{"formula": "ScInAl2N4", "sg": "I-4", "xc": "LDA", "volume [Å^3/atom]": 12.1}
{"formula": "Pt3NiGeSi3", "sg": "Pm", "case": "+1.6% biaxial strain in the (001) plane, other dimensions held", "xc": "r2SCAN", "N(E) within ~0.2 eV of EF [states/eV per atom]": 0.277}
{"formula": "NaNbOH3", "sg": "P-1", "case": "under an applied pressure of 3 GPa", "xc": "PET-MAD-S 1.6 (machine-learned potential)", "volume [Å^3/atom]": 10.6}
{"formula": "Au4SrP2", "sg": "R-3m", "xc": "PBE", "volume [Å^3/atom]": 20.4}
{"formula": "epsilon-bismuth trioxide", "sg": "Pccn", "case": "(100)-plane biaxial strain: +1%", "measured": "unstrained Bi2O3 (Pccn): volume 17.62 Å³/atom (293 K, diffraction)", "xc": "PBE+D3", "volume [Å^3/atom]": 18.8}
{"formula": "Pb2SiC", "sg": "Cm", "xc": "MACE-MPA-0 (machine-learned potential)", "remark": "without LO-TO splitting", "highest Γ-point phonon frequency [cm-1]": 731}
{"formula": "NbHg", "sg": "Pmma", "xc": "PBEsol", "calculated energy band gap [eV]": 0.00}
{"formula": "MgCd2Zn3O6", "sg": "C222", "case": "(010)-plane biaxial strain: -0.5%", "xc": "PBEsol+D3", "hole effective mass mh* harmonically averaged over directions [m_e]": 0.355}
{"formula": "ordered Ge0.25Si0.75", "sg": "R3m", "xc": "GFN1-xTB (tight binding)", "wavenumber of the lowest-lying optical phonon at the Brillouin zone centre (negative if imaginary) [cm-1]": 79.36}
{"formula": "Na2TaNbO6", "sg": "P4/mmm", "xc": "PBE0@PBE", "calculated minimum direct band gap [eV]": 4.592}
{"formula": "HgCdSTe", "sg": "P3m1", "case": "uniaxial ε_[11-20] = +1.5%, ε⊥ = 0", "xc": "PET-OMAD-S (machine-learned potential)", "wavenumber of the lowest-lying optical phonon at the Brillouin zone centre (negative if imaginary) [cm-1]": 20.90}
{"formula": "SiO2", "sg": "P6222", "case": "+3% biaxial strain in the (0001) plane, other dimensions held", "measured": "unstrained SiO2 (phase not stated): band gap 8.95 eV", "xc": "HSE06@PBE", "calculated energy band gap [eV]": 7.05}
{"formula": "Ag2CuAl", "sg": "P3m1", "case": "under an applied pressure of 5 GPa", "xc": "LDA", "calculated energy band gap [eV]": 0.00}
{"formula": "TiW", "sg": "Cmmm", "case": "(001)-plane biaxial strain: +2%", "xc": "PBEsol", "largest Ti–ligand distance in the first coordination shell [Å]": 2.807, "(001) out-of-plane strain [%]": -2.298}
{"formula": "SnGe3Te4", "sg": "Cmmm", "xc": "PET-OMat-S (machine-learned potential)", "volume [Å^3/atom]": 28.5}
{"formula": "Nb3C2", "sg": "P63/mmc", "xc": "MACE-MPA-0 (machine-learned potential)", "volume [Å^3/atom]": 13.5}
{"formula": "VPtSi", "sg": "F-43m", "case": "using the VRuSi cell parameters", "xc": "PET-OMat-S (machine-learned potential)", "remark": "without LO-TO splitting", "highest Γ-point phonon frequency [cm-1]": 314}
{"formula": "zinc(II) chloride", "sg": "I-42d", "measured": "ZnCl2 (low-pressure phase): bulk modulus 15.1 GPa", "xc": "MACE-MPA-0 (machine-learned potential)", "bulk modulus B0 [GPa]": 7}
{"formula": "ZrTi3Si2Ge2", "sg": "Pm", "case": "(001)-plane biaxial strain: -1.5%", "xc": "PET-OMat-S (machine-learned potential)", "volume [Å^3/atom]": 16.1}
{"formula": "In2Ga2As3Sb", "sg": "Pm", "case": "(001)-plane biaxial strain: +2%", "xc": "PBEsol+D3(BJ)", "elastic strain energy [meV atom⁻¹]": 7.351, "mean biaxial stress (tension positive) [GPa]": 2.292}
{"formula": "xenotime-type scandium(III) phosphate", "case": "-0.75% [110] uniaxial strain", "xc": "PBE", "remark": "doubtful", "hole effective mass mh* harmonically averaged over directions [m_e]": 2.451}
{"formula": "Tl2BiSbTe4", "sg": "C2/m", "xc": "PBEsol", "remark": "doubtful: the gap is so narrow that the bands may be inverted", "CBM effective mass [m_e]": 0.09}
{"formula": "ordered Zr0.25Hf0.75O2", "sg": "Cmmm", "xc": "PBEsol", "volume [Å^3/atom]": 12.5}
{"formula": "TaWS4", "case": "sheet, +1.5% biaxial strain in its plane", "xc": "PBE", "mean nearest-neighbour distance [Å]": 2.447, "vertical distance between the top and bottom atoms [Å]": 3.106, "smallest first-neighbour distance of tantalum [Å]": 2.470, "largest Ta–ligand distance in the first coordination shell [Å]": 2.495}